| compound | symmetry | functional | result | experimental value |
|---|---|---|---|---|
| KRhF6 | R-3 | DFT (r2SCAN) | electric field gradient Vzz at F 17.8 ×10²¹ V/m²; (Vxx − Vyy)/Vzz at the F site 0.45 | - |
| Sc4CoAg | F-43m | DFT (r2SCAN) | shear modulus 26.2 GPa; elastic modulus (E) 70.7 GPa; Poisson's ratio 0.35; crystal density 4.84 g/cm3; modulus of hydrostatic compression 78.6 GPa; universal elastic anisotropy (AU) 0.03 | - |
| CoC8O4F4·4H2O | P-1 | r2SCAN+U+rVV10 | elastic stiffness C45 5.8 GPa; elastic stiffness C46 -2.6 GPa; elastic stiffness C56 -7.6 GPa | - |
| Cs2RbNpO5 | Immm | DFT (r2SCAN) | volume per atom 22 Å³ per atom | - |
| PtAsS4 | C2/m | r2SCAN+rVV10 | electric field gradient Vzz at As 4.58 ×10²¹ V/m²; (Vxx − Vyy)/Vzz at the As site 0.65; absolute value of the nuclear quadrupole coupling constant of arsenic 34.5 MHz; maximum arsenic nuclear quadrupole resonance (NQR) frequency 18.4 MHz | - |
| Ca2Pt3Sn5 | Cmc21 | DFT (r2SCAN) | DOS(EF) 0.25 per eV per atom | - |
| Ti4Co2AgIn4 | P2/m | DFT (r2SCAN) | shear modulus 55.6 GPa; elastic modulus (E) 142 GPa; Poisson's ratio 0.28; crystal density 7.52 g/cm3; modulus of hydrostatic compression 105 GPa; universal elastic anisotropy (AU) 0.17 | - |
| ordered Sr0.5Ca0.5IBr | C2/m | r2SCAN+rVV10 shifted to the HSE06 gap | refractive index at 589 nm nearly parallel to a* 1.85; n (λ = 589 nm, E at 8° to c) 1.87; refractive index nb at 589 nm 1.88 | - |
| CaCu4Si2 | I4/mcm | DFT (r2SCAN) | absolute value of the nuclear quadrupole coupling constant of copper 13.0 MHz; maximum copper nuclear quadrupole resonance (NQR) frequency 6.60 MHz; electric field gradient Vzz at Si -2.43 ×10²¹ V/m²; (Vxx − Vyy)/Vzz at the Si site 0.22 | - |
| Nb8Ir | I4/mmm | DFT (r2SCAN) | ⟨q_Bader⟩(Nb) 0.22 e; ⟨q_Bader⟩(Ir) -1.74 e | - |
| Sc3AlTe6 | Cmc2_1 | r2SCAN+rVV10 shifted to the HSE06 gap | refractive index n along [100] at λ = 589 nm 3.96; refractive index nb at 589 nm 3.81; refractive index for 589 nm light polarised parallel to the c-axis 4.01 | - |
| Ta5Ru6Rh | Immm | DFT (r2SCAN) | absorptive part ε2 of the interband dielectric function averaged from 800 to 2500 nm 33 | - |
| beta-As2Te3 | R-3m | GW (G0W0 from HSE06) | calculated E_gap 0.4 eV | As2Te3 (alpha, monoclinic, C2/m): band gap = 0.46 eV |
| Nb4Mn5Al | P4/mmm | DFT (r2SCAN) | shortest Nb–Mn distance 2.64 Å; shortest Mn–Al distance 2.66 Å | - |
| Y6Te5S | C2/m | r2SCAN+rVV10 | PDOS(EF) of yttrium 4d orbitals per eV per atom of Y 0.30; PDOS(EF) of tellurium 5s orbitals per eV per atom of Te 0.002; PDOS(EF) of tellurium 5p orbitals per eV per atom of Te 0.024; PDOS(EF) of sulfur 3p orbitals per eV per atom of S 0.009 | - |
| HgGeSe | P2_1/m | r2SCAN+rVV10 | PDOS(EF) of mercury 5d orbitals per eV per atom of Hg 0.004; PDOS(EF) of germanium 4s orbitals per eV per atom of Ge 0.009; PDOS(EF) of germanium 4p orbitals per eV per atom of Ge 0.033; PDOS(EF) of selenium 4p orbitals per eV per atom of Se 0.025 | - |